{"formula": "Fe2P-type CoNiP(11-21)", "case": "spin-restricted", "xc": "r²SCAN", "E_surf [J/m²]": 1.91}
{"formula": "layered LiCoO2", "sg": "R-3m", "experimental value": "formation enthalpy = -678.1 kJ/mol, or -1.757 eV/atom (powder, 298 K, high-temperature oxide melt drop solution calorimetry)", "xc": "r2SCAN+U", "E_f [eV/atom]": -1.70}
{"formula": "cubic Zr5Cu16Zn3", "sg": "P-43m", "xc": "r²SCAN", "bulk modulus B [GPa]": 140}
{"formula": "half-Heusler HfCoSb(110)", "case": "slab: large", "xc": "the study of adsorption in HSE06 (starting from r2SCAN+rVV10's structures)", "ΔE_ads(CO) at the HSE06 level [eV]": -2.73}